compound	space group	case	method	V/N [Å³ per atom]	lab value
orthorhombic FeS₂	-	(001) plane strained biaxially by +1.5%	PET-OMat-S (machine-learned potential)	13.9	unstrained FeS2 (Pnnm): volume = 13.61 Å³/atom (diffraction)
HfMo₂N₃	P3̄m1, #164	-	r2SCAN	10.6	-